| Compound | Space group | Case | Theory | Remark | Result | lab value |
|---|---|---|---|---|---|---|
| MgO3Sn | R32, rhombohedral | - | SevenNet-l3i5 (machine-learned potential) | - | ΔEf -2.1 eV atom⁻¹ | - |
| B20 CoSi | P213 | +1% biaxial strain in the (001) plane | GFN1-xTB (tight binding) | - | volume per atom 12 A^3/atom | - |
| alpha-cristobalite O2Si | - | (001) plane strained biaxially by -0.75% | DFT (LDA) | - | average high-frequency dielectric constant 2.293; n∞ (orientational average) 1.514; Δn (ne − no) -0.002 | unstrained O2Si (P43212): electronic permittivity = 2.202 (along c); unstrained O2Si (keatite, P41212): refractive index = 1.52 (at 589 nm, anisotropic crystal); unstrained O2Si (α-cristobalite, P41212): size of the birefringence = 0.003 (single crystal, average value for the natural mineral) |
| 2H-CSi | - | starting prototype: wurtzite | DFT (PBE) | - | volume per atom 11 A^3/atom | volume = 10.34 Å³/atom (diffraction) |
| A15 PtV3 | - | - | DFT (r2SCAN) | - | near-Fermi-level density of states (DOS, window half-width ≈ 0.2 eV) 1.298 states/eV per atom | - |
| Hf3O8Zr | Pmm2, orthorhombic | +1.6% equibiaxial strain in (001), other strain components zero | DFT (PBE) | - | strain energy per atom 9.662 meV per atom; half-trace of the in-plane stress tensor (compression negative) 8.702 GPa | - |
| Fe2SSe | P21/m, monoclinic | - | PET-OMat-S (machine-learned potential) | - | volume per atom 14 A^3/atom | - |
| PtSi4Ti3 | Pm, monoclinic | uniaxial [001] strain of -1% | PET-OMat-S (machine-learned potential) | - | volume per atom 15 A^3/atom | - |
| NbS3SeSn | P3m1, trigonal | - | rSCAN | - | near-Fermi-level density of states (DOS, window half-width ≈ 0.2 eV) 0.396 states/eV per atom | - |
| FeGeSi | Ima2 | spins alternating (110) planes | DFT (PBE) | - | maximum local spin moment 0.003 Bohr magnetons | - |
| fluorite-type CoSi2 | - | (001) plane strained biaxially by -1% | GFN1-xTB (tight binding) | - | min. optical phonon freq. at Γ (imag. as negative) 294.0 cm^-1 | - |
| Al2PCl2Br | P2/m | - | PBE+D3(BJ) | - | ΔEf -1.1 eV atom⁻¹ | - |
| CoFe2 | Fmmm, orthorhombic | - | DFT (PBEsol) | doubtful | near-Fermi-level density of states (DOS, window half-width ≈ 0.2 eV) 0.677 states/eV per atom | - |
| Na2H6SnSe6 | - | sheet | DFT (PBEsol) | - | geometric thickness (center to center of the outermost atoms) 5.055 Å; cell length a 7.630 Å; mean first-shell distance at the Se site 1.483 Å | - |
| B2 PtTi | - | - | PET-OMat-S (machine-learned potential) | doubtful: the cell is unstable against strain in DFT | single-crystal elastic constant C11 159.1 GPa; single-crystal elastic constant C12 188.4 GPa; single-crystal elastic constant C44 43.87 GPa | - |
| ZrCd2 | I4/mmm | -3% biaxial strain in the (001) plane | PET-OMAD-S (machine-learned potential) | - | volume per atom 20 A^3/atom | - |
| LaMoO5Tl | P4/nmm, tetragonal | P = 3 GPa | DFT (PBEsol) | - | cell length a 5.735 Å; c 7.718 Å; crystallographic density Dx 6.793 g/cm^3; average nearest-neighbor distance 2.045 Å; average nearest-neighbor distance at the 4-coordinate Tl site 2.873 Å | - |
| AlHO2 | Pa-3, cubic | uniaxial [001] strain of +1.6% | DFT (LDA) | - | average electron effective mass 0.38 m₀ | - |
| In3ScN4 | Pc | - | DFT (LDA) | doubtful | hole effective mass mh* harmonically averaged over directions 0.437 m₀ | - |
| PbSe5Sn4 | I4/mmm, tetragonal | uniaxial [100] strain of +0.75% | vdW-DF-C09 | - | volume per atom 28 A^3/atom | - |
| BNb2 | I4/mcm, tetragonal | - | PET-OMat-S (machine-learned potential) | - | volume per atom 14 A^3/atom | - |
| Cu2O6SiSn | R3, rhombohedral | - | MACE-MPA-0 (machine-learned potential) | - | volume per atom 11 A^3/atom | - |
| AlB7N8 | Imm2, orthorhombic | P = 6 GPa | MACE-MPA-0+D3(BJ) (machine-learned potential) | - | volume per atom 9 A^3/atom | - |
| zinc-blende OZn | - | (111) plane strained biaxially by +2% | DFT (r2SCAN) | doubtful; without LO-TO splitting | highest Γ-point phonon frequency 378 cm^-1 | unstrained OZn (P63mc): highest zone-centre phonon = 551.7 cm⁻¹ (single crystal, 10 K, inelastic neutron scattering) |
| BrI2PbRb | P4/mmm, tetragonal | P = 1 GPa | PBE0@PBE | - | computed lowest direct band-gap energy E_dir 2.533 eV | - |
| LiZn2 | P6/mmm, hexagonal | - | PET-OMAD-S (machine-learned potential) | - | volume per atom 14 A^3/atom | - |
| cubic perovskite BaGeO3 | - | starting from the Pm-3m structure | hybrid DFT (HSE06) | - | computed E_gap 0.9 eV | - |
| CoMnCTe | Pmn21 | - | DFT (r2SCAN) | doubtful: it includes the strain energy of another functional's geometry | ΔEf 0.2 eV atom⁻¹ | - |
| Pb2Hg2SeTe3 | Cm | - | DFT (PBE) | - | ΔEf -0.3 eV atom⁻¹ | - |
| BPd5 | I4/mmm, tetragonal | uniaxial strain ∥ [110]: +2.4%, transverse dimensions constant | DFT (PBE) | - | near-Fermi-level density of states (DOS, window half-width ≈ 0.2 eV) 0.730 states/eV per atom; strain energy per atom 6.335 meV per atom; stress along the uniaxial loading direction (positive for tension) 5.837 GPa | - |
| Na2H3CO4F | P21/m, monoclinic | (010) plane strained biaxially by +2% | PBE+D3(BJ) | doubtful | hole effective mass mh* harmonically averaged over directions 6.339 m₀ | - |
| As3In5P2 | R3m, rhombohedral | - | PBE+D3 | - | volume per atom 28 A^3/atom | - |